strontium bromide iodide (SrIBr) [Pnma] | HSE | calculated smallest valence-to-conduction band separation at the same k-point 4.57 eV; vs measured: optical gap 5.7 eV (78 K)
RbNaHfO₃ [Cmcm] | r2SCAN+rVV10 | calculated E_g 4.38 eV
RbZnP [P6₃/mmc] | r2SCAN+rVV10 | average volume per atom 25.6 A^3/atom
HfO(C₄O₄) [P4/m] | r2SCAN+rVV10 (remark: without LO-TO splitting) | highest-frequency Γ mode without LO–TO splitting 1878 cm⁻¹
YOTeI [P4/nmm] | r2SCAN+rVV10 | lowest plasma energy ħω_p over all polarisations 0.02 eV | flat-surface solar absorptance 67 % | Q_LSP (−ε′/ε″) at 1550 nm 4.94 | R at 1550 nm 67 % | polarised reflectance contrast ΔR at 1550 nm 79 points
BaPbCl₄ [Pmc2₁] | r²SCAN | total magnetic moment per atom 0.00 μ_B/atom
Sr₄Ga₃Al₃O₁₃ [P-43n] | r²SCAN | high-frequency dielectric constant 2.70 | lowest zone-center optical phonon frequency -24 cm⁻¹ | maximum zone-center phonon frequency with LO-TO splitting 879 cm⁻¹
Hf2TiSb3 [R-3m] | r2SCAN+rVV10 | formation energy -0.56 eV per atom